First-principles data

When Ni2PCl in P-4m2, #115 is calculated with WC, the atomic volume is 14.8 Å^3/atom. When AuLi2AsTe4 in P-42m (-0.8% biaxial strain in the (110) plane) is calculated with PBE+D4, the atomic volume is 29.2 Å^3/atom. We ran LDA on beta-gallium monosulfide (P63/mmc before relaxation) and found that its atomic volume is 20.9 Å^3/atom. In the lab, it shows a volume of 21.57 Å³/atom (diffraction). We ran SevenNet-l3i5 (machine-learned potential) on CoFe in Cmmm (+2.25% uniaxial strain along [001]) (remark: doubtful: it relaxed to a cell whose proportions differ from the given one's by over 8%) and found that its atomic volume is 11.3 Å^3/atom. Experiment gives unstrained CoFe (Pm-3m) a volume of 11.66 Å³/atom (diffraction). We ran MACE-MPA-0 (machine-learned potential) on SnSi5Ge6 in Cm (+0.5% uniaxial strain along [010]) and found that its atomic volume is 22.8 Å^3/atom. When zinc silicon nitride in R-3m, #166 is calculated with SevenNet-l3i5 (machine-learned potential), the atomic volume is 8.9 Å^3/atom. When Au2GeCO in Amm2 is calculated with PBEsol, the atomic volume is 14.3 Å^3/atom. We ran PBEsol on NaLaZr2O6 in Imm2 and found that its atomic volume is 13.3 Å^3/atom. When IrAg3 in Pmm2, #25 is calculated with PBE, the atomic volume is 16.8 Å^3/atom. We ran PET-OMAD-S (machine-learned potential) on La2WS6 in R-3 (at 4.5 GPa) and found that its atomic volume is 20.1 Å^3/atom. We ran PBE on HfZr3CN3 in Amm2, #38 (ε_[001] = -1.2%, uniaxial) and found that its atomic volume is 12.2 Å^3/atom. When FePt2Ni in P4/mmm, #123 is calculated with PBEsol, the atomic volume is 13.2 Å^3/atom.